Calculated properties

Within PBEsol, a neutral Sn interstitial in Pb2SnS2Se (P1) (36-atom cell) is found to have a calculated gap between filled and empty levels of 0.000 eV.
Zinc-site gallium in Cu2ZnSiSe4 (I-42m, #121) (substitution level 1/4) was studied in HSE06 (remark: doubtful: it includes the strain energy of another functional's geometry), where its substitution energy equals 1.4 eV.
Within PBEsol, the (100) surface of IrF4 (Fdd2) (14.0 Å film) is found to have a mean distance to the nearest neighbour of 1.886 Å, a distance between the film's outermost nuclei of 15.24 Å and a shortest distance between two atoms of 1.833 Å.
Rb2CoF6 (Fm-3m, #225) was studied in r2SCAN, where its volume equals 17 Å³ per atom. As measured, it has a volume of 16.82 Å³/atom (diffraction).
Within HSE06, tellurium-site phosphorus (site 6 of 8) in Cd3Hg5Te8 (Cm, #8) (substitution level 1/16) (remark: doubtful: a missing or small moment may come from starting with too little spin, or none) is found to have a substitution energy of 1.6 eV.
Within HSE06, a neutral Au interstitial in Ca2AuZn4Si3 (P-4m2) (30-atom cell, from the pure elements) (remark: doubtful: it includes the strain energy of another functional's geometry) is found to have a formation energy of 1.3 eV.
Within r2SCAN, the (010) surface of CsHgFCl2 (P21/m) (4.5 Å film) (remark: doubtful: the cells may differ in a second way, such as a distortion that only some of them made, so their differences needn't come from the stated change) is found to have an ionization potential of 6.7 eV.
NiCu(0 0 1) (C2/m, #12) (7.7 Å thin film) was studied in PBEsol, where its mean distance to the nearest neighbour equals 2.395 Å, its distance between the film's outermost nuclei equals 6.965 Å and its shortest distance between two atoms equals 2.370 Å.
SrZrPI(11-20) (R3m, #160) (6.0 Å thin film) was studied in r2SCAN, where its surface energy equals 0.6 J/m².
Within HSE06, a neutral Al vacancy (site 3 of 3) in InAl5 (P4/mmm) (54-atom cell, In-rich) (remark: doubtful: it includes the strain energy of another functional's geometry) is found to have a formation energy of 0.3 eV.
Mg5CrSi6O18 (Ima2, #46) (distant pair) was studied in MS-B86bl, where its calculated gap between filled and empty levels equals 1.162 eV.
Within r2SCAN, Pt substituting for Ir in Mo3Ir (Pm-3n) (1 in 8) is found to have a density of states within about 0.4 eV of the Fermi level of 1.047 states/eV per atom.
Within r²SCAN+SOC, the (110) surface of half-Heusler TiIrAs (F-43m) (10.4 Å film) is found to have an electron affinity of 4.2 eV.
SrFeB(1 0 0) (P4/nmm, #129) (3.7 Å thin film) was studied in r2SCAN (remark: doubtful), where its work function equals 3.3 eV.
Within PBEsol, Li substituting for Ga in Sr2GaAl7 (P-4m2) (1 in 4) is found to have a density of states within about 0.4 eV of the Fermi level of 0.270 states/eV per atom.
Within PBEsol, Ti2MnFe(1 1 0) (P4/mmm, #123) (4.1 Å thin film) is found to have a density of states within about 0.2 eV of the Fermi level of 1.278 states/eV per atom, a spin polarisation near the Fermi level of -37.04 % and a largest spin moment on one atom of 1.948 μB.
Within r2SCAN, Zr substituting for Ta in TaMo6 (R-3) (1 in 5) is found to have a density of states within about 0.4 eV of the Fermi level of 0.519 states/eV per atom.
A neutral zinc vacancy (site 1 of 3) in SrMg2Zn9 (C2/m, #12) (36-atom host supercell, chemical potentials taken from the elemental phases) was studied in PET-MAD-S 1.6 (machine-learned potential), where its formation energy equals 0.7 eV.
Within PBEsol, SrCrMn2F8(0 1 0) (Cmmm, #65) (11.1 Å thin film) (remark: not the ground state) is found to have an ionization potential of 3.8 eV.
Within r2SCAN, the (10-10) surface of HfNiGa (P-62m) (17.6 Å film) is found to have a mean distance to the nearest neighbour of 2.538 Å, a distance between the film's outermost nuclei of 16.29 Å and a shortest distance between two atoms of 2.443 Å.
The (110) surface of FePt2 (I4/mmm) (9.6 Å film) was studied in r2SCAN, where its surface energy equals 2.2 J/m².
Au substituting for Ir in Y2IrNi3 (R-3m) (1 in 4) was studied in MS-PBEl, where its density of states within about 0.4 eV of the Fermi level equals 0.769 states/eV per atom.
The (101) surface of BaFe2Si2 (I4/mmm) (3.8 Å film) was studied in PBEsol+DMFT, where its largest lasting moment of a d shell in the paramagnet equals 1.630 μB, its largest instantaneous moment of a d shell equals 2.192 μB and its mass enhancement of the quasiparticles equals 3.700.
Nb3Ir4Zn (P4/mmm, #123) was studied in PET-OMat-S (machine-learned potential) (remark: without LO-TO splitting), where its highest zone-center phonon frequency equals 224 cm⁻¹.